First-principles data

When Sc3Al5Ir4Co2Ni2 [Pm] is calculated with r²SCAN, the density of states within about 0.4 eV of the Fermi energy is 0.293 states/eV per atom, the spin polarization near the Fermi level is 38.99 % and the largest local magnetic moment (spin contribution) is 1.310 μ_B. When Si_O (next to 2 Nb) in R-niobium pentoxide [C2/m, No. 12] (1 in 30) is calculated with r2SCAN+D3(BJ), the theoretical maximum gap around the Fermi energy is 1.976 eV and the theoretical highest occupied to lowest unoccupied eigenvalue gap is 0.193 eV. Experiment gives undoped Nb2O5 (U3O8 type) a band gap of 3.3 eV. When neutral V_Cu (site 3 of 4) in intermetallic ScCu8Sn3 [P3m1, No. 156] (36-atom cell) is calculated with HSE06, the density of states within about 0.4 eV of the Fermi energy is 0.291 states/eV per atom. When a neutral P interstitial in Ga4Al4N7P [Cm] (32-atom cell, from the pure elements) is calculated with TM (remark: doubtful: it includes the strain energy of another functional's geometry), the E_f is 4.7 eV. When TiV4W [F-43m] is calculated with MGGAC, the density of states within about 0.4 eV of the Fermi energy is 1.441 states/eV per atom. We ran HSE06 on the (010) surface of VPd11 [Cmmm] (17.4 Å film) and found that its density of states within about 0.2 eV of the Fermi energy is 0.734 states/eV per atom. When a sheet of BiSe2 (bismuth diselenide) [C2/m, No. 12] (2 layers) is calculated with TASK, the ionization potential (IP) is 5.0 eV. When a neutral C vacancy (site 4 of 5) in Si6C5Ge [Pm] (24-atom cell) is calculated with r2SCAN-L, the density of states within about 0.4 eV of the Fermi energy is 0.112 states/eV per atom. We ran HSEsol on Y4BSeS2 [Cmmm, No. 65] and found that its density of states within about 0.4 eV of the Fermi energy is 0.217 states/eV per atom, its isotropic shear modulus μ (Hill approximation) is 66.36 GPa, its E_VRH is 160.9 GPa, its ω_max(Γ) of the simulation cell is 466.5 cm-1, its ΔH_mix relative to Y4BSe3 (Cmmm) and Y4BS3 (Cmmm) is -22.01 meV per atom and its Voigt-Reuss-Hill Poisson ratio ν_VRH is 0.212. When the (1 0 0) facet of intermetallic CaAl4 [I4/mmm, No. 139] (4.3 Å film) is calculated with PBEsol+D3 (remark: doubtful), the density of states within about 0.2 eV of the Fermi energy is 0.564 states/eV per atom. When Ga3AlSe3S2 [Cm, No. 8] is calculated with MACE-MPA-0 (machine-learned potential), the E_form is -0.6 eV/atom. We ran TM on ThOHCl [R-3m, No. 166] and found that its effective mass of electrons is 3.70 m₀. We ran PBEsol on yttrium indium sulfide (YInS2) [R3m, No. 160] and found that its C44 is 17.49 GPa, its Voigt-Reuss-Hill Poisson ratio ν_VRH is 0.290, its isotropic aggregate VP is 4.091 km s⁻¹, its polycrystalline transverse sound velocity is 2.223 km s⁻¹ and its Debye temperature (elastic) is 253.7 K. We ran PET-MAD-S 1.6 (machine-learned potential) on a sheet of molybdenum vanadium sulfide (MoVS4) [C2/m, No. 12] (1 layer) (remark: doubtful: it includes the strain energy of another functional's geometry) and found that its E_form is -1.0 eV/atom. When neutral Mo_Ta in tantalum niobium molybdenum selenide (Ta2NbMoSe8) [P-6m2, No. 187] (36-atom cell, from the pure elements) is calculated with r2SCAN+rVV10, the E_f is 0.6 eV. When platinum nickel germanide (PtNi3Ge2) [P4mm, No. 99] is calculated with vdW-DF-cx, the density of states within about 0.4 eV of the Fermi energy is 0.307 states/eV per atom. We ran PBEsol on calcium rhodium gallium silicide (CaRh2GaSi) [I4mm, No. 107] and found that its V/N is 17 Å^3/atom. We ran PBEsol on the (10-10) facet of lanthanum indium antimonide (La6In2Sb) [P-62m, No. 189] (22.6 Å film) and found that its E_surf is 0.9 J m⁻². When a neutral Ba vacancy in Ba2SrHf2O7 [I4/mmm] (24-atom cell, from the pure elements) is calculated with r2SCAN+D3(BJ)-ATM (remark: doubtful: it includes the strain energy of another functional's geometry), the E_f is 9.3 eV. We ran mTASK on Lu_Ho in intermetallic HoNi4Au [F-43m, No. 216] (1 in 4) and found that its density of states within about 0.4 eV of the Fermi energy is 0.827 states/eV per atom, its spin polarization near the Fermi level is -62.62 %, its M_tot per cell is 17.71 μ_B and its largest local magnetic moment (spin contribution) is 3.830 μ_B. When Cu substituting for Sn in PbSnS2 [R-3m] (12.5% Cu) is calculated with PBEsol, the theoretical highest occupied to lowest unoccupied eigenvalue gap is 0.000 eV. We ran PET-OMat-S (machine-learned potential) on PtPd3La4Ge4N4 [I-42m, No. 121] and found that its bulk elastic modulus is 118 GPa. When K3NO3 [I4cm, No. 108] is calculated with r²SCAN, the a-axis lattice constant is 7.160 Å and the length of lattice vector c is 10.37 Å. In experiments on it, a = 7.269, c = 10.463 Å (diffraction). We ran r2SCAN+SOC on Cu3Au-type Ag3Au and found that its density of states within about 0.4 eV of the Fermi energy is 0.262 states/eV per atom. We ran r2SCAN+D3(BJ) on mercury bismuth oxide (Hg7BiO8) [Cm, No. 8] (far pair) and found that its a-axis lattice constant is 13.59 Å, its lattice constant b is 10.70 Å, its length of lattice vector c is 9.510 Å and its closest separation of the Bi atom pair is 4.628 Å. We ran SOGGA on the (1 0 0) facet of intermetallic Ru3PtNi2 [Pmma, No. 51] (7.4 Å film) and found that its density of states within about 0.2 eV of the Fermi energy is 1.705 states/eV per atom. When InGaSn2 [P4/mmm] is calculated with LDA (remark: doubtful: the k-mesh, or the interpolation on it, may be too coarse), the density of states within about 0.4 eV of the Fermi energy is 0.390 states/eV per atom. When a sheet of Ga6Te2Se3S [Cm, No. 8] (2 layers) is calculated with r2SCAN+D3(BJ), the cleaving energy is 0.3 J m⁻². When intermetallic W2PtAl3 [R-3m, No. 166] is calculated with HSE06, the C33 is 504.5 GPa, the C44 is 127.6 GPa, the Voigt-Reuss-Hill Poisson ratio ν_VRH is 0.240, the isotropic aggregate VP is 5.667 km s⁻¹, the polycrystalline transverse sound velocity is 3.316 km s⁻¹ and the Debye temperature (elastic) is 448.3 K. We ran MACE-MPA-0 (machine-learned potential) on the (0 1 0) facet of CdSnO3 (cadmium metastannate) [P21/m, No. 11] (9.8 Å film) and found that its E_surf is 1.0 J m⁻². We ran PBEsol+DMFT on cobalt nickel indium antimonide (CoNiInSb) [P21, No. 4] and found that its largest screened d-shell local moment in the paramagnetic phase is 0.196 μ_B, its maximum equal-time d-shell moment is 1.383 μ_B and its mass enhancement factor is 1.377. We ran HSE06+D3(BJ) on a sheet of Ti2TeSe6 [C2/m, No. 12] (1 layer) and found that its theoretical Eg^dir is 0.815 eV.